{"compound": "LiAgCl2", "space_group": "R-3m, no. 166", "method": "optB88-vdW", "remark": "without LO-TO splitting", "maximum zone-center phonon frequency (no LO-TO splitting) [cm-1]": 280}
{"compound": "SnSi3Ge4", "space_group": "P-4m2, no. 115", "system": "[001] axis strained uniaxially by -1.6%", "method": "DFT-r2SCAN", "remark": "without LO-TO splitting", "maximum zone-center phonon frequency (no LO-TO splitting) [cm-1]": 399}
{"compound": "MoPb2", "space_group": "P6_222, no. 180", "method": "DFT-r2SCAN", "remark": "without LO-TO splitting", "maximum zone-center phonon frequency (no LO-TO splitting) [cm-1]": 154}
{"compound": "Na5CoSO2", "space_group": "P4/mmm, no. 123", "system": "-1.5% equibiaxial strain in (001)", "method": "DFT-PBE", "remark": "without LO-TO splitting", "maximum zone-center phonon frequency (no LO-TO splitting) [cm-1]": 724}
{"compound": "tantalum(IV) sulfide (TaS2)", "system": "atomically thin sheet, both in-plane lattice constants changed by +2.4%", "method": "DFT-PBEsol", "remark": "without LO-TO splitting", "maximum zone-center phonon frequency (no LO-TO splitting) [cm-1]": 387}
{"compound": "Hf2Zr2CN3", "space_group": "R3m", "method": "PET-OMat-S (machine-learned potential)", "remark": "without LO-TO splitting", "maximum zone-center phonon frequency (no LO-TO splitting) [cm-1]": 596}
{"compound": "CdHg3Se4", "space_group": "P-43m, no. 215", "system": "under biaxial strain of -1.5% in the (001) plane, other dimensions fixed", "method": "DFT (LDA)", "remark": "without LO-TO splitting", "maximum zone-center phonon frequency (no LO-TO splitting) [cm-1]": 199}
{"compound": "Sb3NTe3", "space_group": "P-62m, no. 189", "method": "DFT-PBE", "remark": "without LO-TO splitting", "maximum zone-center phonon frequency (no LO-TO splitting) [cm-1]": 614}
{"compound": "aluminum arsenide (AlAs)", "space_group": "P6_3mc, no. 186", "system": "keeping the AlP lattice", "method": "DFT-PBEsol", "remark": "without LO-TO splitting", "maximum zone-center phonon frequency (no LO-TO splitting) [cm-1]": 409, "observed": "unstrained AlAs (zinc blende, F-43m): highest zone-centre phonon = 363 cm⁻¹ (Raman)"}
{"compound": "Ta2ZnSn", "space_group": "Pmmm, no. 47", "method": "PET-OMAD-S (machine-learned potential)", "remark": "without LO-TO splitting", "maximum zone-center phonon frequency (no LO-TO splitting) [cm-1]": 206}
{"compound": "Si3Sn", "space_group": "P-4m2, no. 115", "method": "DFT-r2SCAN", "remark": "without LO-TO splitting", "maximum zone-center phonon frequency (no LO-TO splitting) [cm-1]": 458}
{"compound": "LiHgP", "space_group": "F-43m, no. 216", "system": "+2% equibiaxial strain in (111)", "method": "PBE+D3(BJ)", "remark": "without LO-TO splitting", "maximum zone-center phonon frequency (no LO-TO splitting) [cm-1]": 271}
{"compound": "GeSiN2O", "space_group": "Cc, no. 9", "system": "[010] axis strained uniaxially by +1%", "method": "DFT-PBEsol", "remark": "without LO-TO splitting", "maximum zone-center phonon frequency (no LO-TO splitting) [cm-1]": 984}
{"compound": "BaAg5", "space_group": "P6/mmm", "method": "MACE-MPA-0 (machine-learned potential)", "remark": "without LO-TO splitting", "maximum zone-center phonon frequency (no LO-TO splitting) [cm-1]": 140}
{"compound": "Ba2ScTaO6", "space_group": "Pmm2, no. 25", "method": "DFT-PBE", "remark": "without LO-TO splitting", "maximum zone-center phonon frequency (no LO-TO splitting) [cm-1]": 720}
{"compound": "Co2NI", "space_group": "P-4m2, no. 115", "method": "DFT-PBE", "remark": "without LO-TO splitting", "maximum zone-center phonon frequency (no LO-TO splitting) [cm-1]": 561}